DFT results

CsScO2 (space group Pna21) by DFT-r2SCAN -> atomic volume 21.0 Å³/atom
BiMg₂ScO₆ (space group R3) by DFT-r2SCAN -> atomic volume 11.5 Å³/atom
NaCd₁₁Zn₁₁BO₂₄ (space group P1) by B3LYP -> atomic volume 13.9 Å³/atom
Ca₉(O₂)(OH)₁₆ (space group C2/m) by DFT-r2SCAN -> atomic volume 11.4 Å³/atom
Ba₄Zn₂O (space group P4/nmm) by DFT-r2SCAN -> atomic volume 39.0 Å³/atom
zinc monouranate (ZnUO₄) (space group Cmmm) by DFT-r2SCAN -> atomic volume 12.5 Å³/atom
Zn16Al15Si2As15S16 (space group R3m) by r2SCANh -> atomic volume 21.2 Å³/atom
Cu3Fe2IrO6 (space group C2/m) by DFT-r2SCAN -> atomic volume 11.5 Å³/atom
cobalt orthophosphate (Co₃(PO₄)₂) (space group Cmce) by DFT-HSE06 -> atomic volume 10.1 Å³/atom; vs experiment: Co3(PO4)2 (P21/c): volume 12.29 Å³/atom (diffraction)
NbGaGe (space group Fdd2) by DFT-r2SCAN -> atomic volume 16.3 Å³/atom
Hg₃W₈Se₁₆ (space group P3̄m1) by r2SCAN+rVV10 -> atomic volume 22.4 Å³/atom
Cu₂Bi₃I₂ (space group R3̄m) by r2SCAN+rVV10 -> atomic volume 31.1 Å³/atom
La₆TeI₁₀ (space group P1̄) by r2SCAN+rVV10 -> atomic volume 41.4 Å³/atom
ordered Ta₀.₅Nb₀.₅Ru₃ (space group Fm3̄m) by revTPSS -> atomic volume 14.3 Å³/atom
GdMg₁₅PSe₁₅ (space group I4mm) by DFT-r2SCAN -> atomic volume 20.9 Å³/atom
ordered BeSe₀.₇₅S₀.₂₅ (space group P6₃mc) by DFT-HSE06 -> atomic volume 16.4 Å³/atom